Calculated properties

compound, symmetry, system, theory, volume [Å³ per atom], lab value
cobaltous fluoride, No. 205, spins parallel, LDA, 9.7, CoF2 (P42/mnm): volume = 11.69 Å³/atom (diffraction)
CdGeBi2, I-42d, -, r²SCAN, 34.8, -
Hf3ZrIn2C2, P-3m1, P-3m1 order with 0% unlike pairs, r²SCAN, 17.7, -
BiLa6Se8, No. 225, -, r²SCAN, 30.2, -
LaYbSe2S, Cmc21, -, GGA-PBEsol, 24.9, -
AlB2N3, No. 12, at 1.5 GPa, vdW-DF, 10.5, -
Rb2FeSe2, Ibam, -, GGA-PBEsol, 30.7, -
In2Pd2AgNi, No. 156, +1% biaxial strain in the (11-20) plane, HISS, 16.3, -
Mo3Nb2Ta, No. 10, -1% biaxial strain in the (001) plane, r²SCAN, 16.6, -
In2CoSr2O6, No. 12, -, GGA-PBEsol, 14.9, -
Al4CuNb5, No. 123, +0.8% biaxial strain in the (110) plane, GGA-PBEsol, 16.0, -
rock-salt germanium(II) telluride, -, at 4 GPa, r²SCAN+SOC, 25.0, GeTe (Fm-3m) at ambient pressure: volume = 27.16 Å³/atom (diffraction)